ZrO2 (space group Pnma) by HSE → calculated smallest direct gap 5.52 eV, calculated band gap including spin-orbit coupling 5.52 eV; vs experiment: ZrO2 (monoclinic, P21/c): smallest direct gap = 5.3 eV (electron energy loss spectroscopy); ZrO2 (phase not stated): band gap = 5.8 eV
C₁₀H₁₁ClO₄S (space group P2₁) by HSE → calculated smallest direct gap 5.05 eV, calculated band gap including spin-orbit coupling 5.04 eV
Zn₃BeS₄ (space group I-42m) by GW (G0W0@r2SCAN) → calculated smallest direct gap 4.42 eV, quasi-particle pole strength at the valence band top 0.79, renormalisation factor Z at the conduction-band minimum 0.81, calculated band gap including spin-orbit coupling 4.40 eV, calculated minimum direct band gap with spin-orbit coupling 4.40 eV
Cs₂Ag₂SrBr₆ (space group C2/m) by HSE → calculated smallest direct gap 3.97 eV, calculated band gap including spin-orbit coupling 3.79 eV
CaMnInCl₅ (space group C2/c) by r2SCAN+U+rVV10 → calculated smallest direct gap 3.83 eV
Y2S3 (space group Pnma) by GW (G0W0@r2SCAN) → calculated smallest direct gap 1.83 eV, quasi-particle pole strength at the valence band top 0.77, renormalisation factor Z at the conduction-band minimum 0.80, calculated band gap including spin-orbit coupling 1.83 eV, calculated minimum direct band gap with spin-orbit coupling 1.83 eV; vs experiment: Y2S3 (monoclinic, P21/m): band gap = 2.58 eV
Na₂CrO₄·4H₂O (space group P2₁/c) by HSE → calculated smallest direct gap 4.75 eV, calculated band gap including spin-orbit coupling 4.73 eV
BaTiTeO₆ (space group P-31c) by HSE → calculated smallest direct gap 4.27 eV, calculated band gap including spin-orbit coupling 4.26 eV, calculated minimum direct band gap with spin-orbit coupling 4.26 eV
PdBrCl₃ (space group P1) by HSE → calculated smallest direct gap 1.55 eV, calculated band gap including spin-orbit coupling 1.48 eV
PbPa₂Se₆ (space group P-31m) by HSE → calculated smallest direct gap 1.46 eV, calculated band gap including spin-orbit coupling 1.04 eV, calculated minimum direct band gap with spin-orbit coupling 1.25 eV
Li6ZnF8 (space group Fm-3m) by r²SCAN → calculated smallest direct gap 6.95 eV
Ac₆WO₁₂ (space group R-3) by HSE → calculated smallest direct gap 4.51 eV, calculated band gap including spin-orbit coupling 4.29 eV, calculated minimum direct band gap with spin-orbit coupling 4.33 eV
vacancy-ordered double perovskite rubidium hexaiodoplatinate by GW (G0W0@r2SCAN) → calculated smallest direct gap 1.72 eV, quasi-particle pole strength at the valence band top 0.74, renormalisation factor Z at the conduction-band minimum 0.76; vs experiment: band gap = 1.33 eV (powder)
Bi₆TcO₁₂ (space group P-1) by HSE → calculated smallest direct gap 1.63 eV
CsCuSe₄ (space group P2₁2₁2₁) by HSE → calculated smallest direct gap 2.00 eV, calculated band gap including spin-orbit coupling 1.90 eV
AlSeCl₇ (space group P1) by HSE → calculated smallest direct gap 4.11 eV, calculated band gap including spin-orbit coupling 4.04 eV
C₂₆H₃₆NiO₄P₂ (space group P-1) by HSE → calculated smallest direct gap 3.33 eV
CaSnF₆ (space group R-3) by HSE → calculated smallest direct gap 8.15 eV, calculated band gap including spin-orbit coupling 8.14 eV, calculated minimum direct band gap with spin-orbit coupling 8.14 eV
Li2FeV(P2O7)2 (space group P1) by HSE → calculated smallest direct gap 2.62 eV
In₂Se₃ (diindium triselenide) (space group Imm2) by GW (G0W0@r2SCAN) → calculated smallest direct gap 1.46 eV, quasi-particle pole strength at the valence band top 0.74, renormalisation factor Z at the conduction-band minimum 0.78, calculated band gap including spin-orbit coupling 1.41 eV, calculated minimum direct band gap with spin-orbit coupling 1.44 eV; vs experiment: In2Se3 (phase not stated): smallest direct gap = 1.42 eV (direct); In2Se3 (α): band gap = 1.2 eV
EuCuScSeS₂ (space group Cmcm) by HSE → calculated smallest direct gap 1.28 eV
Ba₂P₂S₆ (barium hexathiohypodiphosphate) (space group P2₁/c) by HSE → calculated smallest direct gap 4.30 eV, calculated band gap including spin-orbit coupling 4.30 eV; vs experiment: band gap = 4.3 eV (powder, 295 K, UV-vis diffuse reflectance)
BaAc2H8 (space group Immm) by HSE → calculated smallest direct gap 3.57 eV, calculated band gap including spin-orbit coupling 2.52 eV, calculated minimum direct band gap with spin-orbit coupling 3.55 eV
MgZn₂N₂ (space group P-3m1) by HSE → calculated smallest direct gap 1.45 eV, calculated band gap including spin-orbit coupling 1.44 eV